ordered Al1.5Ga0.5O3 in Cm / DFT (PBE) / theoretical smallest direct gap: 3.910 eV [lab value: Al1.5Ga0.5O3 (alloy, R-3c): band gap = 7.88 eV (film, XPS energy-loss onset)]
Hf1 O6 Pb2 Ti1 in R3m / PBE+U / theoretical smallest direct gap: 2.716 eV
B1 Ga1 P2 in P3m1 / DFT-LDA / theoretical smallest direct gap: 0.975 eV
As1 Cd2 Cl1 in R3m, +2.4% (0001) biaxial strain / PBE0 / theoretical smallest direct gap: 0.357 eV
theta-aluminium oxide, -1% (001) biaxial strain / HSE06@PBE / theoretical smallest direct gap: 6.737 eV [lab value: unstrained Al2O3 (α, R-3c): band gap = 8.7 eV (single crystal)]
calcium diiodide in P63mc / PBE+D3(BJ) / theoretical smallest direct gap: 4.146 eV
C7 Sn1 in P-43m / DFT (r2SCAN) / theoretical smallest direct gap: 1.649 eV
Al1 B4 Ga3 N4 P4 in P-6m2, +1% (0001) biaxial strain / HSE06@PBE / theoretical smallest direct gap: 0.851 eV